{"compound": "trigonal NaSrTlCl₆", "space_group": "P312, trigonal", "method": "r2SCAN meta-GGA", "mean atomic volume [Å³ per atom]": 29}
{"compound": "PtGaGe", "space_group": "F-43m", "method": "r2SCAN+SOC", "remark": "doubtful", "mean density of states in a window of roughly ±0.4 eV centred on E_F [states/eV per atom]": 0.343}
{"compound": "Ti6Nb3NiPd2", "space_group": "Cmmm", "system": "+3.38% shear strain between [100] and [001]", "method": "r2SCAN meta-GGA", "calculated band-gap energy [eV]": 0.0}
{"compound": "tetragonal NaCdPSe₄", "space_group": "I4̄, tetragonal", "method": "DFT-LDA", "mean atomic volume [Å³ per atom]": 28}
{"compound": "rhombohedral Ga₃BP₄", "space_group": "R3m, rhombohedral", "system": "-2% uniaxial strain along [0001]", "method": "GFN1-xTB (tight binding)", "ΔE vs. the undeformed cell [meV per atom]": 3.869, "axial stress under uniaxial loading (tensile positive) [GPa]": -3.101}
{"compound": "tetragonal AgCuMgSiSe₄", "space_group": "I4̄, tetragonal", "method": "SCAN0", "calculated direct gap E_g,dir [eV]": 2.815}
{"compound": "hexagonal CaF₂", "space_group": "P6̄2m, hexagonal", "method": "DFT-LDA", "mean atomic volume [Å³ per atom]": 11, "measured": "CaF2 (Fm-3m): volume 13.59 Å³/atom (298 K, diffraction)"}
{"compound": "trigonal SrMgAu₂Al₂", "space_group": "P3̄m1, trigonal", "method": "SevenNet-0 (machine-learned potential)", "Hill shear modulus [GPa]": 16.92, "isotropic Young's modulus in the Voigt–Reuss–Hill (VRH) scheme [GPa]": 46.45, "elastic stiffness c11 [GPa]": 106.5, "elastic stiffness c12 [GPa]": 69.39, "elastic stiffness c13 [GPa]": 38.28, "elastic stiffness c33 [GPa]": 70.27}